Crystal  Space group  System  Theory  Average volume per atom [Å³ per atom]  measured
CsLi2Br3  P-4m2  -  LDA  27  -
CTe2  Pbcn  at 1 GPa  HSE06+D3(BJ)  28  -
Au$_9$In$_4$  P$\bar{4}$3m  (001)-plane biaxial strain: +3%  BEEF-vdW  21  unstrained Au9In4 (P-43m): volume 18.34 Å³/atom (diffraction)
Nb$_2$BiS$_6$  C2/m  -  r2SCAN  24  -